{"formula": "Ag2K4AsP", "sg": "Amm2, no. 38", "case": "SL with (m, n) = (1, 1)", "xc": "PET-OMAD-S (machine-learned potential)", "bulk modulus [GPa]": 22}
{"formula": "calcite-type ferrous carbonate", "xc": "r2SCAN meta-GGA", "net magnetic moment [μB/atom]": 0.80}
{"formula": "GaAlHgS4", "sg": "P2, no. 3", "case": "SL with (m, n) = (2, 2)", "xc": "GGA-PBEsol", "mean electron effective mass [m_e]": 0.21}
{"formula": "CuLiClBr", "sg": "Pm, no. 6", "case": "SL with (m, n) = (1, 1)", "xc": "rSCAN", "mean electron effective mass [m_e]": 0.31}
{"formula": "ZrSSe", "case": "ultrathin sheet, bilayer, one layer rotated by 180°, S directly above S", "xc": "PBE+D3(BJ)", "lattice constant a [Å]": 3.691, "mean distance to the nearest neighbour [Å]": 2.598, "height between the outermost atoms [Å]": 9.038, "spacing of the two layers' centres [Å]": 5.989}
{"formula": "SnTiSe4", "sg": "P222_1, no. 17", "case": "SL with (m, n) = (2, 2)", "xc": "PBE0", "computed band gap [eV]": 2.27}
{"formula": "InAg", "sg": "C2/m, no. 12", "xc": "r2SCAN meta-GGA", "volume [Å³/atom]": 21.0}
{"formula": "InCuAuAg", "sg": "Pmm2, no. 25", "case": "SL with (m, n) = (2, 2)", "xc": "WC", "density of states within about 0.4 eV of the Fermi level [states/eV per atom]": 0.286}
{"formula": "BiSbSeTe2", "case": "ultrathin sheet, 2L, parallel, top-layer Te over bottom-layer Sb", "xc": "r2SCAN+D3(BJ)", "remark": "doubtful", "electron affinity [eV]": 4.35}
{"formula": "molybdenum disulphide (MoS2)", "case": "ultrathin sheet", "xc": "vdW-DF-cx", "electron affinity [eV]": 4.15}
{"formula": "VSnSe2S2", "sg": "P3m1", "case": "2 + 2 superlattice", "xc": "RPBE", "remark": "doubtful: it includes the strain energy of another functional's geometry", "formation energy [eV/atom]": -0.37}
{"formula": "AlBNP", "sg": "P3m1, no. 156", "xc": "mBJ", "hole mass (harmonic mean over directions) [m_e]": 0.433}
{"formula": "Mg2PI", "sg": "R3m, no. 160", "xc": "rVV10", "remark": "doubtful: it includes the strain energy of another functional's geometry", "formation energy [eV/atom]": -0.78}
{"formula": "GaAlP2", "sg": "P-4m2, no. 115", "case": "SL with (m, n) = (1, 1)", "xc": "GGA-PBEsol", "elastic Debye temperature [K]": 466.4}
{"formula": "MnZnSe2", "sg": "P3m1, no. 156", "xc": "PET-OMat-S (machine-learned potential)", "volume [Å³/atom]": 24.9}
{"formula": "HfZr2CN2", "sg": "I4/mmm, no. 139", "xc": "GGA-PBE", "density of states within about 0.4 eV of the Fermi level [states/eV per atom]": 0.260}
{"formula": "AgAuCu2Sn2", "sg": "I4mm", "case": "1 + 1 superlattice", "xc": "MACE-MPA-0 (machine-learned potential)", "shear modulus (Hill average) [GPa]": 17.43, "Young's modulus (Hill average) [GPa]": 48.36, "highest zone-centre vibration of the computed cell [cm⁻¹]": 159.2, "Poisson's ratio (Hill average)": 0.387, "longitudinal speed of sound in a polycrystal [km/s]": 3.106, "transverse speed of sound in a polycrystal [km/s]": 1.332}
{"formula": "GaAl2Sb3", "sg": "I-4m2, no. 119", "xc": "GGA-PBE", "volume [Å³/atom]": 30.2}
{"formula": "IrPt", "sg": "P-3m1", "case": "2 + 2 superlattice", "xc": "GGA-PBEsol", "computed band gap [eV]": 0.00}
{"formula": "GaAlIn2N2As2", "sg": "Pmm2, no. 25", "case": "SL with (m, n) = (1, 1)", "xc": "PBE+D3(BJ)", "computed band gap [eV]": 0.00}
{"formula": "Pd2LaGe2", "sg": "I4/mmm, no. 139", "xc": "r2SCAN meta-GGA", "computed band gap [eV]": 0.00, "expt.": "band gap 0 eV (a metal, no gap)"}
{"formula": "TaSnC2", "sg": "P63mc", "xc": "GGA-PBE", "remark": "doubtful: it includes the strain energy of another functional's geometry", "formation energy [eV/atom]": 0.52}
{"formula": "NbMoSe2S2", "sg": "Pm", "case": "2 + 2 superlattice", "xc": "r2SCAN+D3(BJ)", "density of states within about 0.4 eV of the Fermi level [states/eV per atom]": 0.419}
{"formula": "K2ClBr", "sg": "R-3m, no. 166", "xc": "PBEsol+D3(BJ)", "hole mass (harmonic mean over directions) [m_e]": 1.465}
{"formula": "thallous oxide (Tl2O)", "case": "ultrathin sheet", "xc": "HSE06@PBE", "ionization energy [eV]": 5.31}
{"formula": "defect chalcopyrite cadmium thiogallate", "xc": "GGA-PBEsol", "mean electron effective mass [m_e]": 0.20, "expt.": "electron mass 0.19 m_e (single crystal, in the basal plane, 10 K, analysis of measured exciton spectra)"}
{"formula": "MoWSe2Te2", "sg": "P3m1, no. 156", "xc": "GW (G0W0 from PBE)", "computed band gap [eV]": 1.06}
{"formula": "MoSeTe", "case": "ultrathin sheet", "xc": "r2SCAN meta-GGA", "remark": "doubtful", "electron affinity [eV]": 4.19}
{"formula": "lanthanum tantalate (LaTaO4)", "sg": "C2/c, no. 15", "xc": "GGA-PBE", "mean distance from La to its 8 nearest neighbours [Å]": 2.520}
{"formula": "GaIn2As3", "sg": "I-4m2, no. 119", "xc": "r2SCAN meta-GGA", "volume [Å³/atom]": 26.5}
{"formula": "MnZnSeS", "sg": "P3m1, no. 156", "case": "SL with (m, n) = (2, 2)", "xc": "HSE06 hybrid DFT", "net magnetic moment [μB/atom]": 1.25}
{"formula": "VCoCuAl", "sg": "P4mm", "xc": "GGA-PBEsol", "density of states within about 0.4 eV of the Fermi level [states/eV per atom]": 0.862, "largest spin moment on one atom [μB]": 0.001}